Simulation summary

Mo1 S1 Te1 [R3m, #160], ε_biax = +1.2% in the (0001) plane | rev-vdW-DF2 | strain energy: 3.785 meV per atom | mean in-plane stress (negative in compression): 2.284 GPa
SnGe (tin germanide) [R3m, #160] | r²SCAN (remark: doubtful: it includes the strain energy of another functional's geometry) | formation energy per atom: 0.11 eV/atom
Ag1 Ga1 Se1 Te1, freestanding sheet | GGA-PBEsol | average distance from each atom to its closest neighbor: 2.529 Å | z_max − z_min of the atomic positions: 4.330 Å | cell length a: 4.132 Å | ⟨d⟩ from the Ag site to its 4 NNs: 2.467 Å
cuprite-type Ag2O [Pn-3m] | GW (G₀W₀@PBE) | calculated minimum direct band gap: 1.024 eV [experiment: band gap = 1.46 eV]
In8 S1 Se1 Te6 [Cmm2, #35], uniaxially strained by +3% along [010] | GGA-PBE | cell length a: 7.106 Å | unit cell dimension b: 12.44 Å | lattice parameter c: 12.01 Å | crystallographic density Dx: 5.614 g/cm^3 | average distance from each atom to its closest neighbor: 2.928 Å | minimum first-shell distance around Te: 2.852 Å
rock-salt ZrN | r²SCAN+rVV10 | density of states N(E) averaged over approximately EF ± 0.2 eV: 0.325 states/eV per atom | average electron speed at the Fermi level: 10.45 10⁵ m/s
Sb1 Sm1 Te1 [P4/nmm, #129] | GGA-PBEsol | density of states N(E) averaged over approximately EF ± 0.2 eV: 3.120 states/eV per atom | spin polarisation near the Fermi level: 84.73 % | largest single-site spin moment (m_max): 5.313 Bohr magnetons
MgZnSe₂ (magnesium zinc selenide) [R-3m, #166] | DFT-LDA | me*: 0.20 mₑ
In3 S1 Se2 [Cm, #8], ε_biax = +1.5% in the (001) plane | PBE+D3(BJ) | calculated band gap: 0.19 eV
Zr3Al3C5 [P63/mmc], +3% uniaxial strain along [0001] | GGA-PBEsol | cell length a: 3.317 Å | lattice parameter c: 28.28 Å | crystallographic density Dx: 5.109 g/cm^3 | average distance from each atom to its closest neighbor: 2.146 Å | minimum first-shell distance around Zr: 2.301 Å | longest Zr bond length in the first coordination shell: 2.484 Å [experiment: unstrained Zr3Al3C5 (P63/mmc): a = 3.347, c = 27.642 Å (powder, X-ray diffraction), density = 5.02 g/cm³ (ceramic)]
WMoSe₄ (tungsten molybdenum selenide) [P-6m2, #187], ε_biax = +1% in the (0001) plane | r²SCAN+D3(BJ) | V/N: 20.8 Å^3/atom
intermetallic Mo₃Co [P4/mmm, #123], fixed Fe₃Co cell | GGA-PBEsol | net spin moment: 0.22 μB/atom
LaYO₃ (lanthanum yttrium oxide) [R-3c, #167] | r²SCAN | formation energy per atom: -3.78 eV/atom
Mg2AgBiO4 [Pmc21] | GGA-PBE | V/N: 14.0 Å^3/atom
InGa₃Se₄ (indium gallium selenide) [P3m1, #156] | PET-MAD-S 1.6+D3(BJ) (machine-learned potential) | bulk modulus: 32 GPa
Al7 As5 P2 [R3m, #160] | GFN1-xTB (tight binding) | lowest optical-branch frequency at the BZ center (negative for an imaginary mode): 33.41 cm⁻¹